CsBa₂PI₂ (space group P-6m2) by LDA => volume per atom 40.7 A^3/atom
RbCl (space group Pm-3m), +3% biaxial strain in the (111) plane by PBE (remark: without LO-TO splitting) => maximum zone-center phonon frequency (no LO-TO splitting) 100 cm-1; vs experiment: RbCl (Fm-3m): highest zone-centre phonon 118 cm⁻¹ (film, far-infrared transmission)
BaHf₂O₅ (space group C2/m), +0.75% uniaxial strain along [010] by PBEsol => longest Hf bond length in the first coordination shell 2.339 Å, average lateral strain -0.260 %
ZrI₄ (space group P-43m), -2% biaxial strain in the (001) plane by LDA (remark: doubtful) => electron effective mass 1.72 m_0
GaSb by PBE => empirical-model Hv 4.280 GPa, polycrystalline P-wave velocity 3.951 km/s, transverse elastic wave velocity in the polycrystal 2.314 km/s, θD from the mean sound velocity 245.8 K; vs experiment: microindentation hardness 469 kgf/mm², or 4.6 GPa, longitudinal speed of sound 4.3 km/s, transverse speed of sound 2.52 km/s, Debye temperature 266 K (referred to 0 K)
ordered Sn₀.₅Si₀.₅C (space group P-4m2), -1% biaxial strain in the (100) plane by PET-OMat-S (machine-learned potential) => volume per atom 13.0 A^3/atom
TbAs (space group Fm-3m), -2.25% biaxial strain in the (001) plane, other dimensions held by SevenNet-0 (machine-learned potential) => total energy per atom referenced to zero strain 15.50 meV/atom, mean in-plane normal stress in the tension-positive convention -4.741 GPa
BePbSTe (space group R3m) by PET-OMAD-S (machine-learned potential) => lowest q = 0 optical phonon frequency ν_opt (minus sign if imaginary) 18.34 cm-1
InGaSe₃ (space group C2/m) by PBEsol => lowest q = 0 optical phonon frequency ν_opt (minus sign if imaginary) -39.95 cm-1
ordered Mg₀.₅Hg₀.₅S (space group P-4m2) by PET-OMat-S (machine-learned potential) => elastic stiffness coefficient c44 25.70 GPa
Ta₃TiC₄ (space group Cmmm) by BLYP => formation energy -0.78 eV/atom
MoTiB₂ (space group I4₁md) by PBE => N(E) within ~0.2 eV of EF 0.242 states/eV per atom
LaPd₂Ge₂ (space group I4/mmm), at 6 GPa by PBE => calculated electronic band gap 0.00 eV; vs experiment: LaPd2Ge2 (I4/mmm) at ambient pressure: band gap 0 eV (a metal, no gap)
EuRhPdAl₉ (space group P-6m2) by SevenNet-l3i5 (machine-learned potential) => lowest q = 0 optical phonon frequency ν_opt (minus sign if imaginary) 22.94 cm-1
ordered Hf₀.₄Zr₀.₆O₂ (space group I4/mmm), +2% biaxial strain in the (001) plane by MACE-MPA-0 (machine-learned potential) => volume per atom 11.6 A^3/atom
CdSnO₂ (space group P4mm), at 1 GPa by LDA => calculated electronic band gap 0.30 eV
MoSiC₂ (space group P-4m2), +2% biaxial strain in the (001) plane by LDA => volume per atom 11.8 A^3/atom
WMoGeSi3 (space group P4mm), +3.6% biaxial strain in the (001) plane by PET-MAD-S 1.6 (machine-learned potential) => volume per atom 14.6 A^3/atom
ordered Ta₁.₅Nb₀.₅O₅ (space group Pm) by HSE06@PBE => calculated electronic band gap 3.93 eV
Sn3Ge5S4Se4, sheet, +1% biaxial strain in its plane by HSE06 => calculated electronic band gap 1.17 eV
Sn4ZnSe5 (space group I4/mmm) by PBE (remark: doubtful) => N(E) within ~0.2 eV of EF 0.079 states/eV per atom
Hg₄SnSe₅ (space group I4/mmm) by WC => calculated electronic band gap 0.00 eV
HgTe-II by LDA (remark: doubtful) => volume per atom 26.7 A^3/atom; vs experiment: HgTe (F-43m): volume 33.50 Å³/atom (diffraction)
InAl₂P₃ (space group I-4m2) by LDA => volume per atom 21.6 A^3/atom